crystal; symmetry; system; theory; calculated smallest direct gap [eV]; measured
Si-I; -; -; B3LYP; 3.899; smallest direct gap = 3.4 eV (298 K, at Γ)
ordered Si0.5Ge0.5; Pmc2_1, orthorhombic; -; HSE06@PBE; 1.249; -
ZnP2O6; C2/c; +4.5% shear strain between [001] and [010]; DFT (PBE); 4.682; -
Pb2ZrTiS6; Amm2; -; HSE06 hybrid DFT; 1.754; -
ordered Sn0.5Ge0.5O2; P2_1/c, monoclinic; -0.5% biaxial strain parallel to (001); HSE06@PBE; 2.905; -
nantokite (CuCl); -; relaxed from R3m; DFT (PBEsol); 0.546; band gap = 3.4 eV (sphalerite, 4.2 K, direct)
ordered Mg0.5Zn0.5Se; P-4m2, tetragonal; -; HSE06@PBE; 2.652; -
corundum-type In2O3; -; ε = +3% along [0001], all other strain components zero; DFT (PBEsol); 1.003; unstrained In2O3 (cubic, Ia-3): band gap = 2.8 eV
willemite-II Si3N4; -; -; DFT (PBEsol); 4.081; Si3N4 (Fd-3m): band gap = 5.05 eV
ordered Mg2Ge0.5Si0.5O4; P3m1, trigonal; +3% biaxial strain parallel to (0001); MS2; 3.936; -
InGa2P2As; Imm2, orthorhombic; -; DFT (PBE); 0.465; -
Ba2HgAl2O6; R-3m; -; HSE06@PBE; 2.534; -
ordered WTe1.5S0.5; -; atomically thin sheet, in-plane εxx = εyy = +1.5%; DFT-LDA; 1.122; -
ordered K0.5Li0.5TaO3; R3, rhombohedral; -; DFT (PBEsol); 2.822; -
ordered In0.75Ga0.25P; P-43m, cubic; -; HSEsol; 1.364; In0.75Ga0.25P (P63mc): band gap = 1.6 eV (nanostructure, 10 K, photoluminescence assigned to band-to-band emission)
ordered GaP0.5As0.5; P3m1, trigonal; -1.5% biaxial strain parallel to (0001); WC+SOC; 0.938; GaP0.5As0.5 (alloy, F-43m): smallest direct gap = 2.04 eV (polycrystal, 1e+17 carriers per cm³, 300 K, electroreflectance)
ordered Na0.5Li0.5NbO3; R3, rhombohedral; -; r2SCAN meta-GGA; 3.580; -
rock-salt PbTe; Fm-3m; -; GW (G0W0 from PBE); 0.948; smallest direct gap = 0.32 eV (rocksalt, 300 K)
ordered Hf0.5Zr0.5NiSn; R3m, rhombohedral; (11-20) in-plane biaxial strain of +4.5%, no out-of-plane cell relaxation; DFT (PBE); 0.670; -
ZrBr2; -; atomically thin sheet; r2SCAN meta-GGA; 0.772; -
Ge3Si3N8; P3; +1% biaxial strain in the (11-20) plane; DFT (PBEsol); 3.187; -
10H-SiC; P3m1, trigonal; -; HSE06 hybrid DFT; 4.194; SiC (cubic, F-43m): smallest direct gap = 6.0 eV (300 K)
LiZnPSe4; I-4, tetragonal; at the lattice parameters of LiZnPS4; BLYP; 1.773; -
Cd4SnSiO8; I-4; -; DFT (PBE); 0.848; -
Cd3SiO5; P4/nmm, tetragonal; +1% biaxial strain parallel to (001); HSE06@PBE; 2.450; -
InY2AlN4; P-4m2; +1% uniaxial strain along [100], other dimensions held; HSE06@PBE; 1.780; -
BaSrO4; I422; -; GW (G0W0 from PBE); 4.305; -
Sb2STe2; R3m; -; PBE+D3(BJ); 0.444; -
ordered InSe0.75S0.25; P3m1, trigonal; -; PBE+D3(BJ); 0.473; -
SnPbSSe; Pm, monoclinic; under uniaxial strain of -2.25% in the [010] direction; GW (G0W0 from PBEsol); 1.017; -
ScLuO3; P3m1, trigonal; +1.6% biaxial strain parallel to (0001); HSE06 hybrid DFT; 5.781; -
ordered Sn0.25Ge0.75Se0.5Te0.5; Pm, monoclinic; -; PBE0@PBE; 1.561; -